| formula | symmetry | system | expt. | functional | result |
|---|---|---|---|---|---|
| WHfN2 | P4/mmm | - | - | GGA-PBE | density of states N(E) averaged over approximately EF ± 0.2 eV 0.528 states/eV per atom; average vF 5.877 10⁵ m/s |
| Ni3Fe | Pmmm | - | Ni3Fe (Pm-3m): ordered moment 2.75 μB (for Fe, neutron diffraction) | GGA-PBE | density of states N(E) averaged over approximately EF ± 0.2 eV 1.039 states/eV per atom; average vF 2.592 10⁵ m/s; spin polarisation near the Fermi level -69.16 %; largest local spin magnetic moment μ_spin 2.748 Bohr magnetons; unscreened plasma energy averaged over polarisation directions 5.758 eV; orientationally averaged ρλ figure of merit 7.155 10⁻¹⁶ Ω m² |
| AgTi2 | I4/mmm | - | - | optB88-vdW | density of states N(E) averaged over approximately EF ± 0.2 eV 0.812 states/eV per atom; average vF 3.050 10⁵ m/s |
| ZnGeN2 | P-6m2 | - | - | RPBE+D3 | density of states N(E) averaged over approximately EF ± 0.2 eV 0.392 states/eV per atom; average vF 3.371 10⁵ m/s |
| WTaS2Se2 | P3m1 | under 2 GPa pressure | - | DFT-LDA | density of states N(E) averaged over approximately EF ± 0.2 eV 0.434 states/eV per atom |
| Pd5Ta | F-43m | - | - | DFT-LDA | density of states N(E) averaged over approximately EF ± 0.2 eV 0.511 states/eV per atom |
| CSi7 | R3 | under uniaxial strain of -1.5% in the [11-20] direction, other dimensions fixed | - | GFN1-xTB (tight binding) | density of states N(E) averaged over approximately EF ± 0.2 eV 0.154 states/eV per atom; E_strain 2.014 meV per atom; uniaxial stress (tension positive) -2.408 GPa |
| AgCoTe4 | P2/m | - | - | DFT-LDA | density of states N(E) averaged over approximately EF ± 0.2 eV 0.585 states/eV per atom |